DFT results

Task: estimate the HSE06 hybrid DFT result for CuInTe2 (I-42d).
Answer: calculated energy gap 0.97 eV
Experimentally, it has a band gap of 0.95 eV.

Q: What does r²SCAN+D3 give for monoclinic Hg5Br3Cl (Cm)?
A: The calculated energy gap is 1.94 eV.

Task: estimate the HSE06 hybrid DFT result for LiSi2BO6 (C2).
Answer: calculated energy gap 7.29 eV

Q: What does DD-RSH-CAM with spin-orbit coupling give for rhombohedral indium gallium selenide (InGaSe3) (R3m)?
A: The calculated energy gap is 1.39 eV.

Q: What does DFT (PBE) give for α-Cr2O3?
A: The calculated energy gap is 1.60 eV.
In experiments on it, the band gap is 3.3 eV (crystalline).

Task: estimate the r²SCAN+U result for monoclinic samarium manganese vanadium oxide (Sm2MnVO6) (P21/c) (remark: 4f levels left out).
Answer: calculated energy gap 0.95 eV

Q: What does HSE06 hybrid DFT give for orthorhombic potassium zinc oxide (K2ZnO2) (Ibam)?
A: The calculated energy gap is 3.81 eV.

Task: estimate the HSE06 hybrid DFT result for orthorhombic cesium gold telluride (CsAuTe) (Pmma).
Answer: calculated energy gap 1.81 eV

Task: estimate the DD-r²SCANH result for orthorhombic LiOH (Ama2).
Answer: calculated energy gap 9.37 eV

Q: What does HSEsol give for BaSe (Pm-3m)?
A: The calculated energy gap is 1.92 eV.
As measured, BaSe (Fm-3m) has a band gap of 3.7 eV.

Q: What does r2SCAN meta-GGA give for tetragonal intermetallic Cu3Be2Zn (P4/mmm)?
A: The calculated energy gap is 0.00 eV.

Task: estimate the r²SCAN+U result for tetragonal cesium iron oxide (Cs3FeO5) (I4/mcm).
Answer: calculated energy gap 1.01 eV

Task: estimate the HSE06 hybrid DFT result for monoclinic Li2GeWO6 (C2).
Answer: calculated energy gap 4.12 eV

Task: estimate the HSEsol result for CsPbBr3 (Cmcm).
Answer: calculated energy gap 3.43 eV

Task: estimate the r2SCAN meta-GGA result for HfZrO4 (P21).
Answer: calculated energy gap 4.27 eV

Q: What does r²SCAN+U give for orthorhombic cesium nickel oxide (CsNiO2) (Cmce)?
A: The calculated energy gap is 1.64 eV.